DFT results

Crystal  Symmetry  Theory  Remark  Result  experimental value
Zn2SiO5  Imm2  HSE  -  computed minimum direct energy gap 4.44 eV; computed band gap in the presence of spin-orbit coupling 4.40 eV  -
Cs2SeS  P21/c  HSE  -  computed minimum direct energy gap 2.93 eV; computed band gap in the presence of spin-orbit coupling 2.77 eV  -
RbKPb2F6  Amm2  r²SCAN  -  computed minimum direct energy gap 4.08 eV; computed band gap in the presence of spin-orbit coupling 3.67 eV  -
Na2CeCrF8  P-1  HSE  -  computed minimum direct energy gap 3.53 eV  -
NaOH  P21/m  HSE  -  computed minimum direct energy gap 5.37 eV; computed band gap in the presence of spin-orbit coupling 5.37 eV  -
Ca2BiNbO6  Cmc21  r²SCAN  -  computed minimum direct energy gap 3.67 eV; computed band gap in the presence of spin-orbit coupling 3.24 eV  -
monoclinic Pr2SiO4Te  -  HSE  4f levels left out  computed minimum direct energy gap 2.52 eV; computed band gap in the presence of spin-orbit coupling 2.38 eV; computed lowest direct bandgap including spin-orbit interaction 2.38 eV  -
Li4ZnBr6  Cc  HSE  -  computed minimum direct energy gap 5.42 eV; computed band gap in the presence of spin-orbit coupling 5.26 eV; computed lowest direct bandgap including spin-orbit interaction 5.26 eV  -
Cs2CrVBr6  C2/m  HSE  -  computed minimum direct energy gap 2.88 eV  -
C2H2ClN3  Pca21  r2SCAN+rVV10  -  computed minimum direct energy gap 5.05 eV  -
Ti2Pd2InBi  I-42d  HSE  -  computed minimum direct energy gap 0.65 eV; computed band gap in the presence of spin-orbit coupling 0.62 eV; computed lowest direct bandgap including spin-orbit interaction 0.62 eV  -
RbPuH2Cl8  P-1  HSE  -  computed minimum direct energy gap 2.21 eV  -
Tl2ZnGeS4  I-42m  r2SCAN+rVV10  -  computed minimum direct energy gap 0.98 eV; computed band gap in the presence of spin-orbit coupling 0.75 eV  -
MgFeO3  R-3  r2SCAN+U  -  computed minimum direct energy gap 0.67 eV  -
EuTaO4  P2/c  HSE  -  computed minimum direct energy gap 3.54 eV  -
MnMoSe4  P-6m2  HSE  -  computed minimum direct energy gap 0.99 eV  -
CaCo(SeO4)2  R-3  HSE  -  computed minimum direct energy gap 4.47 eV  -
Ra2Cu2US5  C2/m  HSE  -  computed minimum direct energy gap 1.95 eV  -
Ca3Cu2Zn2P4  P-3m1  HSE  -  computed minimum direct energy gap 1.13 eV; computed band gap in the presence of spin-orbit coupling 0.64 eV  -
BiXeF9  P-1  HSE  -  computed minimum direct energy gap 3.86 eV; computed band gap in the presence of spin-orbit coupling 3.93 eV; computed lowest direct bandgap including spin-orbit interaction 3.93 eV  -
InGaSb2  I-42d  GW (G₀W₀@HSE06)  -  computed minimum direct energy gap 0.63 eV; QP weight at the VBM 0.76; spectral weight of the quasiparticle peak at the CBM 0.77; computed band gap in the presence of spin-orbit coupling 0.41 eV; computed lowest direct bandgap including spin-orbit interaction 0.41 eV  Ga0.5In0.5Sb (alloy, F-43m): band gap = 0.34 eV, band gap = 0.43 eV
K2NiSe2  Immm  HSE  -  computed minimum direct energy gap 2.67 eV; computed band gap in the presence of spin-orbit coupling 1.98 eV  -
beta-TeI  C2/m  GW (G₀W₀@r2SCAN)  -  computed minimum direct energy gap 1.71 eV; QP weight at the VBM 0.74; spectral weight of the quasiparticle peak at the CBM 0.76; computed band gap in the presence of spin-orbit coupling 1.23 eV; computed lowest direct bandgap including spin-orbit interaction 1.43 eV  band gap = 0.78 eV (β, single crystal, thermal gap from conductivity, electrical conductivity vs temperature); TeI (α, P-1): optical gap = 1.32 eV (optical)
AgTaO(SeO3)2  Cmcm  HSE  -  computed minimum direct energy gap 3.70 eV; computed band gap in the presence of spin-orbit coupling 3.59 eV; computed lowest direct bandgap including spin-orbit interaction 3.62 eV  band gap = 3.55 eV (powder, 295 K, diffuse reflectance)
C11H11CdN3O8  P-1  HSE  -  computed minimum direct energy gap 3.17 eV; computed band gap in the presence of spin-orbit coupling 3.12 eV  -
KAgSe  P4/nmm  HSE  -  computed minimum direct energy gap 1.43 eV; computed band gap in the presence of spin-orbit coupling 1.36 eV  -
Na2PbGeBr6  R3  HSE  -  computed minimum direct energy gap 3.02 eV; computed band gap in the presence of spin-orbit coupling 2.32 eV; computed lowest direct bandgap including spin-orbit interaction 2.33 eV  -
BiTiO3Cl  C2/m  HSE  -  computed minimum direct energy gap 4.07 eV; computed band gap in the presence of spin-orbit coupling 3.44 eV; computed lowest direct bandgap including spin-orbit interaction 3.69 eV  -
CeCr(AsO4)2  P-3  HSE  -  computed minimum direct energy gap 4.80 eV  -
Mg2In3TiS8  R-3m  HSE  -  computed minimum direct energy gap 2.02 eV  -
Na3CeAc2Se6  C2/m  r2SCAN+rVV10  -  computed minimum direct energy gap 1.08 eV; computed band gap in the presence of spin-orbit coupling 1.02 eV  -
La2CuO4  Cmce  HSE  -  computed minimum direct energy gap 3.48 eV  -